crystal  symmetry  case  functional  remark  result  lab value
SiO2  Cc  +3% uniaxial strain along [010]  PBE  -  lattice constant a 5.082 Å; lattice constant b 9.063 Å; lattice constant c 8.468 Å; density 2.047 g/cm³; mean distance to the nearest neighbour 1.622 Å; shortest distance from O to its first shell of neighbours 1.621 Å  SiO2 (Cc): a = 18.49, b = 4.991 Å (single crystal, single-crystal X-ray diffraction, on the paper's own axes); unstrained SiO2 (tridymite (monoclinic), Cc): density 2.27 g/cm³
ZrMoN2  P-6m2  (0001) biaxial strain, ε = -1.5%  PBEsol  -  lattice constant a 2.892 Å; lattice constant c 5.861 Å; density 8.414 g/cm³; mean distance to the nearest neighbour 2.176 Å; shortest distance from Mo to its first shell of neighbours 2.128 Å; longest distance from Mo to its first shell of neighbours 2.128 Å  -
zirconium monosulfide (ZrS)  P4/nmm  (100) biaxial strain, ε = -1%  PBE  without LO-TO splitting  top optical phonon 291 cm⁻¹  -
InGaTe2  P-3m1  -  PBEsol+D3  -  energy of formation -0.28 eV per atom  -
CdZnNb2S7  C2  -  PBEsol  -  lattice constant a 7.464 Å; lattice constant b 10.78 Å; lattice constant c 6.410 Å; density 3.826 g/cm³; mean distance to the nearest neighbour 2.289 Å; β of the conventional cell 98.33 °  -
Ta5V5N12  P321  -  MACE-MPA-0 (machine-learned potential)  -  lowest optical phonon at the zone centre (negative if imaginary) 65.91 cm⁻¹  -
Hf2SSe3  P3m1  -1.5% biaxial (0001) strain at constant perpendicular cell length  PBE+D3(BJ)  without LO-TO splitting  top optical phonon 310 cm⁻¹  -
Mg7Nb  Fm-3m  -  MACE-MPA-0 (machine-learned potential)  -  shear modulus (Hill average) 21.95 GPa; Young's modulus (Hill average) 57.25 GPa; elastic constant C11 58.83 GPa; elastic constant C12 43.70 GPa; elastic constant C44 43.15 GPa; Poisson's ratio (Hill average) 0.304  -
Ni2GeSi  P21/m  -  PBE  -  volume 13.1 Å³ per atom  -
Hf3NbN4  Cmmm  -  PBEsol  without LO-TO splitting  top optical phonon 553 cm⁻¹  -
vanadium dioxide (VO2)  Imma  spins antiparallel between neighbouring (001) planes  PBEsol  -  net moment 0.00 μB per atom  -
PtNiSi2  Pmc21  uniaxial strain ∥ [010]: -3.6%, transverse dimensions constant  PBE  -  density of states within about 0.2 eV of the Fermi level 0.224 states/eV per atom; energy relative to the unstrained cell 15.52 meV/atom; uniaxial stress, positive in tension -10.75 GPa  -
Zn2SSe  P-4m2  (001) biaxial strain, ε = +1.5%  rVV10  -  volume 22.3 Å³ per atom  -
BaSrZrTiO6  Pmm2  +4.5% biaxial strain in the (001) plane  rigid-ion Morse (force field)  doubtful  energy relative to the unstrained cell 52.72 meV/atom; mean in-plane stress, positive in tension 12.46 GPa  -
In2GaAlSbAs3  Pmm2  -  HSE06  -  calculated band gap 0.97 eV  -
PtGeSi  I-4m2  -  MACE-MPA-0 (machine-learned potential)  -  lowest optical phonon at the zone centre (negative if imaginary) 86.16 cm⁻¹  -
molybdenum (Mo)  -  -  LDA  doubtful  shear modulus (Hill average) 125.3 GPa; Young's modulus (Hill average) 328.8 GPa; elastic constant C11 508.8 GPa; elastic constant C12 184.2 GPa; elastic constant C44 105.2 GPa  shear modulus 119.49 GPa (298 K), Young's modulus 331 GPa (wire), C11 460 GPa (bcc, single crystal, 298 K), C12 179 GPa (single crystal), C44 110 GPa (bcc, single crystal, 298 K)
rhombohedral perovskite lanthanum aluminate  -  -  LDA  -  energy of formation -3.66 eV per atom  formation enthalpy -3588 kJ/mol for La2Al2O6 (298 K)
NaGaSeTe  R3m  in the InGaSeTe lattice  PBE+D3(BJ)  -  mean distance to the nearest neighbour 2.764 Å; mean distance from the Na site to its 4 nearest neighbours 2.909 Å  -
rock-salt tin telluride  Fm-3m  -  r2SCAN  doubtful: it includes the strain energy of another functional's geometry  energy relative to the Cmcm structure -31.04 meV/atom  -
wurtzite AlSb  P63mc  -2.25% biaxial strain in the (10-10) plane  PBE  -  calculated band gap 0.77 eV  unstrained AlSb (phase not stated): band gap 1.6 eV (indirect, conduction minimum near X)
CaLiBi  P4/nmm  -  r2SCAN  doubtful  mean electron mass 0.93 electron masses  -
ZnPt2In3  R3m  -  SCAN  -  density of states within about 0.2 eV of the Fermi level 0.390 states/eV per atom  -
CsCl-type iron monoaluminide  -  -  HSEsol  -  net moment 0.41 μB per atom  -
W2MoVS8  Pmm2  ε_[001] = +2%, uniaxial  LDA  -  density of states within about 0.4 eV of the Fermi level 0.241 states/eV per atom  -
YGa4N5  R-3m  on the lattice of YSc4N5  PBEsol  -  mean distance to the nearest neighbour 2.259 Å; mean distance from the Ga site to its 6 nearest neighbours 2.251 Å  -
L10 FePt  P4/mmm  -  PBEsol  -  density of states within about 0.2 eV of the Fermi level 0.642 states/eV per atom; mean Fermi velocity 5.172 10⁵ m/s; spin polarisation near the Fermi level -35.56 %; largest spin moment on one atom 2.841 μB  ordered moment 2.8 μB (for Fe, by neutron diffraction, on a bulk sample)
HfPtSe2Te2  P2/m  pressure: 2 GPa  r²SCAN+D3(BJ)  -  longest distance from Se to its first shell of neighbours 2.659 Å; change in volume -6.205 %  -
LaBiAl2O6  P4/mmm  -  SevenNet-l3i5+D3(BJ) (machine-learned potential)  without LO-TO splitting  top optical phonon 704 cm⁻¹  -
indium phosphide (InP)  -  [110]–[001] shear strain: +3.6%  PBE+D3(BJ)  without LO-TO splitting  top optical phonon 302 cm⁻¹  unstrained InP (zincblende, F-43m): highest zone-centre phonon 308.2 cm⁻¹ (4.2 K, quoted from earlier work)
Cs2PtH3F3  Fmm2  -  PET-MAD-S 1.6 (machine-learned potential)  -  energy of formation -1.47 eV per atom  -
rutile germanium dioxide  -  ε_[100] = +1.6%, uniaxial  rigid-ion Morse (force field)  -  energy relative to the unstrained cell 2.466 meV/atom; uniaxial stress, positive in tension 5.241 GPa  -